HSEsol predicts that Ge_Si in Hg₄SiSe₆ (space group No. 9) (site fraction 1/4) has a computed largest energy gap near the Fermi level of 0.629 eV and a computed occupied-unoccupied gap of 0.629 eV.
r2SCAN+D3(BJ) gives Mg_Ca× (site 2 of 2) in Ca₄MgSe₅ (calcium magnesium selenide) (space group No. 166) (30-atom simulation cell) a computed largest energy gap near the Fermi level of 2.572 eV and a computed occupied-unoccupied gap of 2.572 eV.
HISS predicts that Ag substituting for In in InNbO4 (space group P2/c) (1 in 4) has a computed largest energy gap near the Fermi level of 2.630 eV, a computed occupied-unoccupied gap of 2.294 eV, a total spin moment m_s of the cell of 2 Bohr magnetons and a maximum local spin moment of 0.941 Bohr magnetons.
DFT (r2SCAN) predicts that a neutral S-on-Se antisite in WMo3S6Se2 (space group Imm2) (24-atom cell) has a computed largest energy gap near the Fermi level of 0.826 eV and a computed occupied-unoccupied gap of 0.826 eV.
r2SCANh gives Ba2OsBiO6 (space group R-3) (remark: not the ground state) a computed largest energy gap near the Fermi level of 1.994 eV, a computed occupied-unoccupied gap of 1.994 eV and a maximum local spin moment of 1.671 Bohr magnetons.
Measurements on Al0.6Ga0.4N (alloy, wurtzite, P63mc) find a band gap of 4.72 eV (film, 295 K, optical transmission). DFT (LDA) gives Ga₂Al₃N₅ (gallium aluminum nitride) (space group No. 44) a computed largest energy gap near the Fermi level of 3.130 eV and a computed occupied-unoccupied gap of 3.130 eV.
DD-r2SCANH gives As substituting for S (site 6 of 8) in TiSn3S8 (space group P3m1) (1 in 24) (remark: doubtful: the k-mesh, or the interpolation on it, may be too coarse) a computed largest energy gap near the Fermi level of 0.780 eV, a total spin moment m_s of the cell of 0.000 Bohr magnetons and a maximum local spin moment of 0.000 Bohr magnetons.
hybrid DFT (HSE06) gives double perovskite Sr₂CoNbO₆ (space group No. 225) a computed largest energy gap near the Fermi level of 3.653 eV and a computed occupied-unoccupied gap of 3.653 eV.
hybrid DFT (HSE06) gives Zn_Cu in CuSbTe (space group No. 62) (site fraction 1/8) a computed largest energy gap near the Fermi level of 0.234 eV and a computed occupied-unoccupied gap of 0.000 eV.
Experimentally, undoped GeSe (orthorhombic, Pnma) has a band gap of 1.1 eV (indirect). hybrid DFT (HSE06) predicts that Nb_Ge in α-GeSe (x_Nb = 6.25%) has a computed largest energy gap near the Fermi level of 0.784 eV, a computed occupied-unoccupied gap of 0.784 eV, a total spin moment m_s of the cell of 3 Bohr magnetons and a maximum local spin moment of 1.907 Bohr magnetons.
RS-DDH predicts that ScTaO4 (space group P2/m) has a computed largest energy gap near the Fermi level of 5.695 eV and a computed occupied-unoccupied gap of 5.695 eV.
r2SCAN+D3(BJ) predicts that TiSn₃S₆Se₂ (space group No. 156) has a computed largest energy gap near the Fermi level of 0.508 eV and a computed occupied-unoccupied gap of 0.508 eV.
Experiment gives undoped YNbO4 (C2/c) an optical gap of 4.4 eV (luminescence excitation spectrum). DD-PBE0 predicts that Mn_Nb in monoclinic YNbO₄ (site fraction 1/4) has a computed largest energy gap near the Fermi level of 4.006 eV, a computed occupied-unoccupied gap of 4.006 eV, a total spin moment m_s of the cell of 2 Bohr magnetons and a maximum local spin moment of 1.674 Bohr magnetons.
DD-r2SCANH predicts that CsO3Br (space group R3m) has a computed largest energy gap near the Fermi level of 8.196 eV and a computed occupied-unoccupied gap of 8.196 eV.
In experiments on Mo0.5W0.5Se2 (monolayer, P63/mmc), the optical gap is 1.65 eV (monolayer, 12 K, photoluminescence). r2SCAN+rVV10 predicts that Ga_W in WMoSe₄ (tungsten molybdenum selenide) (space group No. 187) (site fraction 1/4) has a computed largest energy gap near the Fermi level of 0.593 eV and a computed occupied-unoccupied gap of 0.000 eV.
In the lab, undoped AlN (zinc blende, F-43m) shows a band gap of 5.34 eV (indirect). hybrid DFT (HSE06) gives Mo_Al in cubic AlN (space group No. 216) (site fraction 1/16) (remark: doubtful: the moment doesn't fit the electron count, so bands are partly filled on this k-mesh) a computed largest energy gap near the Fermi level of 1.908 eV, a computed occupied-unoccupied gap of 0.000 eV, a total spin moment m_s of the cell of 2.25 Bohr magnetons and a maximum local spin moment of 1.819 Bohr magnetons.
DD-RSH-CAM gives V_C× (site 4 of 8) in TiSi₇C₈ (space group No. 8) (32-atom simulation cell) a computed largest energy gap near the Fermi level of 1.249 eV and a computed occupied-unoccupied gap of 0.140 eV.
GW (G0W0@HSE06) gives YGaO₃ (yttrium gallium oxide) (space group No. 15) a computed largest energy gap near the Fermi level of 5.920 eV and a computed occupied-unoccupied gap of 5.920 eV.
DFT-PBEsol gives BeCdSe₂ (beryllium cadmium selenide) (space group No. 26) a computed largest energy gap near the Fermi level of 1.506 eV and a computed occupied-unoccupied gap of 1.506 eV.
DFT (LDA) predicts that V_F× in Li₄HF₃ (space group No. 221) (32-atom simulation cell) has a computed largest energy gap near the Fermi level of 3.312 eV and a computed occupied-unoccupied gap of 0.731 eV.
HSE12 predicts that V_W× (site 2 of 2) in CuInW₂O₈ (copper indium tungsten oxide) (space group No. 3) (24-atom simulation cell) (remark: doubtful) has a computed largest energy gap near the Fermi level of 0.942 eV.
SCAN predicts that Al substituting for Sn in SnGeSe2 (space group Pmn21) (25% Al) has a computed largest energy gap near the Fermi level of 0.422 eV and a computed occupied-unoccupied gap of 0.422 eV.
HLE17 predicts that As_S (next to 1 In, 2 Mg and 1 Sc) in MgScInS₄ (magnesium scandium indium sulfide) (space group No. 74) (site fraction 1/16) has a computed largest energy gap near the Fermi level of 0.335 eV and a computed occupied-unoccupied gap of 0.335 eV.
DD-r2SCANH gives Au_Ta in LaTaO₄ (lanthanum tantalum oxide) (space group No. 36) (site fraction 1/4) a computed largest energy gap near the Fermi level of 3.626 eV and a computed occupied-unoccupied gap of 3.626 eV.
GW (G0W0@r2SCAN) predicts that MgHfTi₂O₇ (magnesium hafnium titanium oxide) (space group No. 5) has a computed largest energy gap near the Fermi level of 6.242 eV and a computed occupied-unoccupied gap of 6.242 eV.
optPBE-vdW predicts that Cs_Tl (4-fold site) in Tl₄ZrS₄ (thallium zirconium sulfide) (space group No. 12) (site fraction 1/12) has a computed largest energy gap near the Fermi level of 1.311 eV and a computed occupied-unoccupied gap of 1.311 eV.
hybrid DFT (HSE06) gives P substituting for Te in CdAlSbTe (space group R3m) (1 in 7) a computed largest energy gap near the Fermi level of 1.698 eV and a computed occupied-unoccupied gap of 0.000 eV.
DD-RSH-CAM predicts that WMoS3Se (space group Imm2) has a computed largest energy gap near the Fermi level of 1.242 eV and a computed occupied-unoccupied gap of 1.242 eV.
When undoped HgO (Pnma) is measured, the band gap is 1.9 eV (powder). r2SCAN+rVV10 gives Ni_Hg in hexagonal HgO (site fraction 1/12) a computed largest energy gap near the Fermi level of 0.730 eV and a computed occupied-unoccupied gap of 0.730 eV.
DFT-PBEsol predicts that Ga_Al in Al₂BiSbO₈ (space group No. 65) (site fraction 1/4) has a computed largest energy gap near the Fermi level of 0.869 eV and a computed occupied-unoccupied gap of 0.283 eV.
Experiment gives undoped MgTiO3 (geikielite, R-3) a band gap of 3.7 eV. PBE0 gives Mo_Ti in lithium niobate-type MgTiO₃ (site fraction 1/8) (remark: doubtful) a computed largest energy gap near the Fermi level of 2.485 eV.
hybrid DFT (HSE06) gives Sb substituting for Se (site 7 of 7) in a sheet of Sn4SSe7 (1 in 21) a computed largest energy gap near the Fermi level of 0.661 eV and a computed occupied-unoccupied gap of 0.000 eV.